Q: What does GGA-PBEsol give for ordered Ge1.5Si1.5N4 (P-6)?
A: The calculated band gap Eg is 2.94 eV.

Q: What does DFT-LDA give for K3W4O12 (Im-3m) (at 16 GPa) (remark: doubtful)?
A: The N(E) within ~0.4 eV of EF is 0.157 states/eV per atom.

Q: What does r²SCAN give for AgNiSnO4 (Imma)?
A: The highest spin moment of any atom is 1.340 μ_B.

Q: What does r²SCAN give for HfZrGe2O8 (Amm2)?
A: The average volume per atom is 10.7 Å^3/atom.

Task: estimate the PET-MAD-S 1.6 (machine-learned potential) result for ordered Ta0.2Nb0.8N (Cm) (uniaxially strained by -1% along [001]).
Answer: average volume per atom 10.8 Å^3/atom

Task: estimate the optB88-vdW result for Sn8S3Se3Te2 (Pm) (+3% uniaxial strain along [100], other dimensions held).
Answer: strain energy Es 2.285 meV per atom and uniaxial stress (tension positive) 0.755 GPa

Task: estimate the GGA-PBEsol result for CaB6 (Pm-3m).
Answer: average volume per atom 10.1 Å^3/atom
Experimentally, it has a volume of 10.17 Å³/atom (diffraction).

Q: What does LDA (VWN) give for Ru3Ir (Pmm2) (biaxially strained by -1.5% in the (010) plane)?
A: The N(E) within ~0.2 eV of EF is 0.805 states/eV per atom and the average electron speed at the Fermi level is 5.903 10⁵ m/s.